{"formula": "Pt3Ni2", "sg": "C2/m", "xc": "HSE06", "calculated energy gap [eV]": 0.00}
{"formula": "Br3F", "sg": "Cmc21", "case": "at 4 GPa", "xc": "HSE06+D3", "calculated energy gap [eV]": 2.47}
{"formula": "RbCl2F", "sg": "P4/mmm", "case": "-0.5% uniaxial strain along [100]", "xc": "B3LYP", "calculated energy gap [eV]": 4.18}
{"formula": "CuInS2", "sg": "C2/m", "measured": "CuInS2 (I-42d): band gap 1.5 eV (optical absorption and thermoreflectance)", "xc": "r²SCAN", "calculated energy gap [eV]": 1.34}
{"formula": "PtAg8", "sg": "I4/mmm", "xc": "r2SCAN-L", "calculated energy gap [eV]": 0.00}
{"formula": "Al2Se3", "sg": "Cc", "case": "+2% biaxial strain in the (001) plane", "measured": "unstrained Al2Se3 (α, monoclinic, Cc): band gap 3.1 eV", "xc": "HSE06", "calculated energy gap [eV]": 2.88}
{"formula": "Zr2Al", "sg": "I4/mcm", "measured": "Zr2Al (phase not stated): band gap 0 eV (metallic, no gap)", "xc": "v2-sregTM", "calculated energy gap [eV]": 0.00}
{"formula": "defect chalcopyrite MnGa2Se4", "case": "-3.6% biaxial strain in the (001) plane", "measured": "unstrained MnGa2Se4 (I-4): band gap 2.5 eV (single crystal, 298 K, optical absorption edge)", "xc": "HSE06", "calculated energy gap [eV]": 2.33}
{"formula": "LaCl2I", "sg": "R-3m", "xc": "HSE06+D3(BJ)", "calculated energy gap [eV]": 3.76}
{"formula": "Au2ZnSnSe3S", "sg": "Cm", "xc": "HSE06", "calculated energy gap [eV]": 0.50}
{"formula": "PbGe2Te3", "sg": "Cm", "xc": "HSE12", "calculated energy gap [eV]": 1.02}
{"formula": "ScLiGa2", "sg": "R-3m", "case": "on the lattice of ScCuGa2", "xc": "MS2", "calculated energy gap [eV]": 0.00}
{"formula": "Ti4SnGeAs2Te4", "sg": "I-42m", "xc": "HSE06+D3(BJ)", "calculated energy gap [eV]": 0.00}
{"formula": "RaSrBr4", "sg": "R-3m", "case": "+3% biaxial strain in the (0001) plane, other dimensions held", "xc": "TASK", "calculated energy gap [eV]": 6.95}
{"formula": "In3YSb2Te6", "sg": "Cm", "xc": "mTASK", "calculated energy gap [eV]": 0.72}
{"formula": "coesite (SiO2)", "case": "+2.4% biaxial strain in the (100) plane, other dimensions held", "measured": "unstrained SiO2 (phase not stated): band gap 9.0 eV (300 K)", "xc": "DD-r2SCANH", "calculated energy gap [eV]": 9.99}
{"formula": "BaLuAgSe3", "sg": "Cmcm", "xc": "HSE06", "calculated energy gap [eV]": 2.11}
{"formula": "Zn2TiO4", "sg": "Imma", "measured": "Zn2TiO4 (cubic inverse spinel, Fd-3m): optical gap 3.44 eV (direct Tauc plot, phase assigned within multiphase powder, diffuse reflectance Tauc plot)", "xc": "HSE06", "calculated energy gap [eV]": 3.16}
{"formula": "Hg3SnSeTe3", "sg": "P4/mmm", "case": "on the lattice of Pb3SnSeTe3", "xc": "SCAN", "calculated energy gap [eV]": 0.00}
{"formula": "Ba2CaNbO6", "sg": "C2/m", "case": "-4.5% uniaxial strain along [100]", "xc": "LDA", "calculated energy gap [eV]": 0.00}
{"formula": "Mg2C3", "sg": "C2/m", "case": "+3% biaxial strain in the (100) plane, other dimensions held", "xc": "HSE06", "calculated energy gap [eV]": 1.98}
{"formula": "Sc2S2Te", "sg": "Immm", "case": "+1.5% biaxial strain in the (100) plane", "xc": "r²SCAN", "calculated energy gap [eV]": 1.06}
{"formula": "Ag2Cu2TiTe4", "sg": "I-42m", "case": "+1.5% biaxial strain in the (001) plane", "xc": "PBEsol", "calculated energy gap [eV]": 0.97}
{"formula": "H4SnNCl3", "sg": "R3", "xc": "r²SCAN", "calculated energy gap [eV]": 2.82}
{"formula": "Sr6HfO8", "sg": "Fm-3m", "xc": "GW (G₀W₀@r2SCAN)", "calculated energy gap [eV]": 5.32}
{"formula": "ScInAl2N4", "sg": "C2/m", "xc": "r²SCAN", "calculated energy gap [eV]": 2.38}
{"formula": "TiTe3", "sg": "P21/m", "case": "at 4 GPa", "xc": "r2SCAN-L", "calculated energy gap [eV]": 0.00}
{"formula": "CdPb3S3Se", "sg": "R3m", "xc": "r2SCAN+rVV10", "calculated energy gap [eV]": 0.93}
{"formula": "InAuSb2", "sg": "Cmmm", "xc": "HSE06", "calculated energy gap [eV]": 0.00}
{"formula": "AgAl4Si", "sg": "P4/mmm", "xc": "r²SCAN", "calculated energy gap [eV]": 0.00}
{"formula": "BaSr2Tl4O9", "sg": "R32", "xc": "HSE06", "calculated energy gap [eV]": 1.10}
{"formula": "Mo3Ni", "sg": "Pm-3n", "xc": "HISS", "calculated energy gap [eV]": 0.00}